Simulation summary

RhLiCs$_{2}$Cl$_{6}$ (Fm$\bar{3}$m) | r²SCAN+rVV10 | formation energy -1.77 eV atom⁻¹
CdSc2S4 (Fd-3m) | DFT-r2SCAN | theoretical density 3.51 g/cm3 | energy relative to competing phases -22 meV/atom | cohesive energy 4.81 eV atom⁻¹
BeAuSc (P$\bar{6}$2m) | DFT-r2SCAN | formation energy -0.50 eV atom⁻¹
orthorhombic zinc germanium dinitride | DFT-r2SCAN (remark: without LO-TO splitting) | maximum zone-center phonon frequency (no LO-TO splitting) 785 cm⁻¹; vs measured: highest zone-centre phonon 785.9 cm⁻¹ (single crystal, polarized micro-Raman)
BiYbSb (Cmcm) | DFT-PBEsol | electron-phonon resistivity at 300 K 22.1 μΩ·cm
SnZr$_{3}$O$_{8}$ (P2) | DD-r²SCANH with spin-orbit coupling | DD-r2SCANH minimum direct gap minus fundamental gap 0.12 eV
TlAsF$_{6}$ (thallium(I) hexafluoroarsenate) (R$\bar{3}$) | r²SCAN+rVV10 | magnetic moment 0.00 μB per atom
TbOCl (R-3m) | r²SCAN+rVV10 | formation energy -3.52 eV atom⁻¹; vs measured: TbOCl (P4/nmm): formation enthalpy -981.8 kJ/mol (powder, average of published experimental values)
CaBr$_{2}$ (calcium dibromide) (Pmmn), no spin | r²SCAN+rVV10 | atomic volume 32.0 Å³ per atom; vs measured: CaBr2 (Pnnm): volume 32.74 Å³/atom (diffraction)
GeTe (germanium(II) telluride) (I4mm) | DFT-r2SCAN | calculated Kane energy E$_{P}$ of the lowest direct interband transition 6.60 eV | calculated absorption onset offset E$_{onset}$ − E$_{g}$ 0.19 eV
PdRbH$_{4}$ (P4/mmm) | r²SCAN+rVV10 | calculated bandgap energy 0.00 eV
Li$_{2}$B$_{2}$S$_{5}$ (Cmcm) | DFT-r2SCAN | atomic volume 19.8 Å³ per atom; vs measured: volume 19.45 Å³/atom (diffraction)
TlLi$_{6}$Ge (P4/mmm) | DFT-r2SCAN | theoretical density 4.00 g/cm3 | energy relative to competing phases 19 meV/atom | cohesive energy 2.23 eV atom⁻¹ | density of states at the Fermi energy 0.32 per eV per atom
CuSrAs (P6$_{3}$/mmc) | r²SCAN+rVV10 | formation energy -0.95 eV atom⁻¹
Cd$_{4}$Mn$_{2}$Ba$_{3}$Sb$_{6}$ (C2/m) | r²SCAN+rVV10 | theoretical density 6.02 g/cm3 | energy relative to competing phases 21 meV/atom | cohesive energy 3.06 eV atom⁻¹
CuPd$_{2}$Mg (I4/mmm) | PBEsol with the coupling to phonons | Sommerfeld constant γ 2.22 mJ/(mol K²)
Co$_{2}$LiO$_{4}$ (P2/m), element: Li | harmonic phonons (r²SCAN+U, with PBEsol+U's Born charges) | one-dimensional root-mean-square displacement of lithium at 0 K from r2SCAN+U 0.0993 Å | one-dimensional root-mean-square displacement of lithium at 298 K from r2SCAN+U 0.151 Å
WOBr$_{2}$Cl$_{2}$ (C2/m) | r²SCAN+D4 | atomic volume 24.9 Å³ per atom
GdTi3H8 (Pm-3m) | DFT-r2SCAN | formation energy -0.53 eV atom⁻¹
BN (P42/mnm) | r²SCAN, of the electrons alone | birefringence 0.061 | n 2.089; vs measured: BN (cubic (zincblende), F-43m): refractive index 2.117 (at 589 nm, 300 K); BN (hexagonal layered (hBN), P63/mmc): size of the birefringence 0.9 (single crystal, at 250 nm, optically negative, imaging spectroscopic ellipsometry)
VZn$_{2}$PO$_{6}$ (R3) | harmonic phonons (r²SCAN+U, with PBEsol+U's Born charges) | minimum Γ-point optical phonon frequency using r2SCAN with a Hubbard U correction (imaginary modes negative) 108 cm⁻¹ | max. phonon frequency at q = 0 (r2SCAN+U, without NAC) 802 cm⁻¹ | r2SCAN+U frequency of the lowest cell-doubling zone-boundary phonon (imaginary modes listed as negative) 86 cm⁻¹ | lowest phonon frequency ω$_{min}$ in r2SCAN+U (negative if imaginary, otherwise set to 0) 0 cm⁻¹ | highest lattice vibrational frequency from r2SCAN with a Hubbard U correction 822 cm⁻¹ | average phonon frequency (r2SCAN+U) 413 cm⁻¹
elpasolite Cs2LiYCl6 (Fm-3m) | r²SCAN+rVV10 | ω$_{max}$(Γ) without LO-TO splitting 290 cm⁻¹ | dominant Raman peak position (120–400 cm⁻¹ window) 141 cm⁻¹ | absolute Raman efficiency of the dominant line in the 120–400 cm⁻¹ window 93.0 10⁻⁹ per cm and steradian | total Raman efficiency S$_{tot}$ in the 120–400 cm⁻¹ window without LO lines 135.7 10⁻⁹ per cm and steradian | integrated intensity of the strongest Raman peak between 120 and 400 cm⁻¹ relative to the whole spectrum 68 %
RbH (rubidium hydride) (Cmcm) | DFT-HSE06 | magnetic moment 0.00 μB per atom
LaAgMo$_{2}$O$_{8}$ (silver lanthanum double molybdate) (I$\bar{4}$) | DFT-r2SCAN | theoretical density 5.63 g/cm3 | energy relative to competing phases -32 meV/atom | cohesive energy 5.75 eV atom⁻¹